BaHfN2 (P4/nmm): theory against experiment

Band gap
- calculated, G0W0 with spin-orbit coupling: 2.42 eV
- calculated, QSGW with the vertex: 2.77 eV
- calculated, LDA: 1.15 eV
- calculated, sX-LDA: 1.77 eV
- calculated, GW (G₀W₀@r2SCAN): 2.52 eV
- calculated, PBE: 1.30 eV
- calculated, r2SCAN: 1.67 eV
- calculated, r2SCAN+SOC: 1.60 eV
- calculated, HSE06: 2.28 eV
- calculated, r2SCANh: 2.32 eV
- calculated, PBEsol: 1.11 eV
- calculated, GAM: 1.52 eV
- calculated, PBE0: 2.99 eV
- calculated, B3PW91: 2.67 eV
- measured: 2.17 eV (polycrystal, optical absorption edge)

Direct gap
- calculated, SCAN: 1.60 eV
- calculated, PBE: 1.30 eV
- calculated, r2SCAN: 1.69 eV
- calculated, LDA: 1.16 eV
- calculated, LDA (VWN): 1.16 eV
- calculated, mTASK: 2.31 eV
- calculated, optPBE-vdW: 1.35 eV
- calculated, optB88-vdW: 1.31 eV
- calculated, HSE06: 2.32 eV
- calculated, GW (G₀W₀@r2SCAN): 2.52 eV
- calculated, PBEsol: 1.14 eV
- calculated, DD-RSH-CAM: 2.53 eV
- calculated, vdW-DF-cx: 1.13 eV
- calculated, rSCAN: 1.44 eV
- measured: 2.18 eV (smallest direct gap, 298 K, diffuse reflectance)

Lattice constant c
- calculated, HSE06: 8.402 Å
- calculated, r2SCAN: 8.393 Å
- measured: 8.382 Å (powder, diffraction)

Lattice constant a
- calculated, HSE06: 4.107 Å
- calculated, r2SCAN: 4.132 Å
- measured: 4.128 Å (powder, diffraction)